First-principles data

We ran HSE06 on tetragonal Mg₂SnSiN₄ (No. 121) (4 GPa) and found that its calculated Eg^dir is 3.352 eV.
We ran HSE06 on tetragonal Pb₅S₂Se₃ (No. 139) (+1.5% equibiaxial strain in (001)) and found that its calculated Eg^dir is 0.866 eV, its strain energy Es is 5.254 meV per atom and its direction-averaged in-plane stress σip (positive for tension) is 1.901 GPa.
We ran WC on cubic perovskite potassium tantalum oxide (+1.5% strain along [110], no Poisson relaxation) and found that its calculated Eg^dir is 2.668 eV. In experiments on unstrained KTaO3 (Pm-3m), the smallest direct gap is 4.35 eV (single crystal, spectroscopic ellipsometry).
We ran HSE06 on In2AlAs3 (Imm2) (on the lattice of In2AlP3) and found that its calculated Eg^dir is 1.770 eV.
When trigonal Y₂S₂Te (No. 164) is calculated with PBEsol, the calculated Eg^dir is 1.856 eV.
When triclinic GaPS₂Se₂ (No. 1) (at the lattice parameters of AlPS₂Se₂) is calculated with mBJ, the calculated Eg^dir is 3.007 eV.
We ran GW (G₀W₀@HSE06) on CaSr3S4 (P4/mmm) and found that its calculated Eg^dir is 4.427 eV.
When trigonal CsLiGeF₆ (No. 149) (-3% equibiaxial strain in (0001)) is calculated with HSE06, the calculated Eg^dir is 8.614 eV, the strain energy Es is 5.341 meV per atom and the direction-averaged in-plane stress σip (positive for tension) is -1.756 GPa.
When LiHg2BSe4 (I-4) (+3% biaxial strain in the (001) plane, other dimensions held) is calculated with HSE06, the calculated Eg^dir is 1.380 eV, the strain energy Es is 14.00 meV per atom and the direction-averaged in-plane stress σip (positive for tension) is 3.040 GPa.
When monoclinic YLuCu₂Te₄ (No. 10) is calculated with RS-DDH+SOC, the calculated Eg^dir is 0.895 eV.
When trigonal BaZnBiH (No. 156) is calculated with DD-RSH-CAM, the calculated Eg^dir is 0.998 eV.
We ran PBEsol0+SOC on CdB2O4 (Cccm) and found that its calculated Eg^dir is 5.562 eV.
When orthorhombic Cd₂GaPN₄ (No. 31) is calculated with HSE06, the calculated Eg^dir is 2.042 eV and the reciprocal of the direction-averaged inverse hole effective mass is 1.226 m0.
We ran HSE06 on cubic Na₂SrOsO₆ (No. 225) and found that its calculated Eg^dir is 2.033 eV.
We ran MN12-SX on cubic Ba₂CaSeO₆ (No. 225) and found that its calculated Eg^dir is 4.643 eV.
When tetragonal Zn₂InPN₄ (No. 82) (at the lattice parameters of Zn₂GaPN₄) is calculated with TASK, the calculated Eg^dir is 3.322 eV.
We ran PBEsol on rhombohedral Ti₂Ni₂GeSi (No. 160) (at the lattice parameters of Ti₂Pt₂GeSi) and found that its calculated Eg^dir is 0.935 eV.
When chalcopyrite beryllium silicon nitride (No. 122) (-1% equibiaxial strain in (110)) is calculated with r2SCAN, the calculated Eg^dir is 4.136 eV.
When monoclinic Cs₂Ac₂SeS₃ (No. 6) is calculated with HSE06, the calculated Eg^dir is 3.428 eV.
When orthorhombic MgZn₃S₃Se (No. 38) (-1% equibiaxial strain in (001)) is calculated with HSE06, the calculated Eg^dir is 3.086 eV.
When tetragonal Ga₂AlAs₃ (No. 119) is calculated with DD-RSH-CAM, the calculated Eg^dir is 1.705 eV.
When InGa4Sb5 (R3m) (+2.4% biaxial strain in the (0001) plane) is calculated with HSE06, the calculated Eg^dir is 0.273 eV, the strain energy Es is 12.21 meV per atom and the direction-averaged in-plane stress σip (positive for tension) is 2.534 GPa.
We ran ωB97X on rhombohedral As₂S₂Se (No. 166) and found that its calculated Eg^dir is 6.189 eV.
When HfF4 (Fdd2) is calculated with HSEsol+SOC, the calculated Eg^dir is 8.990 eV.
We ran HLE17 on cubic Rb₂MgCdF₆ (No. 225) (+2.25% biaxial strain in (001), no Poisson relaxation) and found that its calculated Eg^dir is 6.557 eV.
When cubic Sr₄In₆O₁₂Te (No. 217) is calculated with MGGAC, the calculated Eg^dir is 1.877 eV.
When rhombohedral MgHgZn₂S₄ (No. 160) is calculated with PBEsol, the calculated Eg^dir is 0.885 eV.
We ran SCAN+rVV10 on YOI (Pmmn) and found that its calculated Eg^dir is 3.998 eV.
When trigonal AlB₇N₈ (No. 156) (+1% biaxial strain in (0001), no Poisson relaxation) is calculated with RS-DDH, the calculated Eg^dir is 6.698 eV.
When AlIn3N2PAs (P1) (-2% uniaxial strain along [001]) is calculated with M08-SO, the calculated Eg^dir is 2.982 eV.
We ran HSE06 on rhombohedral PdPbF₆ (No. 148) (remark: doubtful: it relaxed to a cell whose proportions differ from the given one's by over 8%) and found that its calculated Eg^dir is 3.654 eV, its reciprocal of the direction-averaged inverse hole effective mass is 1.083 m0, its Hill shear modulus is 9.86 GPa, its Young's modulus E in the Hill approximation is 19.27 GPa, its single-crystal elastic constant C11 is 17.70 GPa and its single-crystal elastic constant C12 is -8.17 GPa.
When Li5PS (P4/mmm) (+1.6% uniaxial strain along [001]) is calculated with r2SCAN, the calculated Eg^dir is 2.553 eV.